1. BaPaAs2 in R-3m: r²SCAN+rVV10 V/N 30.0 Å³/atom
2. RbLiAc2S4 in Cmcm: r²SCAN+rVV10 V/N 29.3 Å³/atom
3. Rb₃KAu₂Sb₂ in Pm: r²SCAN+rVV10 V/N 35.7 Å³/atom
4. EuPd₂Al₃ in P6/mmm: DFT-r2SCAN V/N 18.3 Å³/atom [experiment: volume = 18.41 Å³/atom (diffraction)]
5. Pd8Sn in I4/mmm: DFT-r2SCAN V/N 15.4 Å³/atom
6. SrMg₉Ag₂ in I4₁/amd: DFT-r2SCAN V/N 23.4 Å³/atom
7. Sc2Co21B6 in Fm-3m: DFT-r2SCAN V/N 10.1 Å³/atom
8. RbAuZrS₃ in P2₁/m: r²SCAN+rVV10 V/N 24.4 Å³/atom
9. sodium biselenate in P2₁/c: DFT-r2SCAN V/N 12.9 Å³/atom [experiment: volume = 13.01 Å³/atom (diffraction)]
10. La2PtAu2 in C2/m: DFT-r2SCAN V/N 25.3 Å³/atom
11. Hg₃ZrSe₂Br₆ in P3̄m1: r²SCAN+rVV10 V/N 31.7 Å³/atom [experiment: Hg3ZrSe2Br6 (P21/c): volume = 29.88 Å³/atom (diffraction)]
12. GdZn₂ in Imma: DFT-r2SCAN V/N 20.1 Å³/atom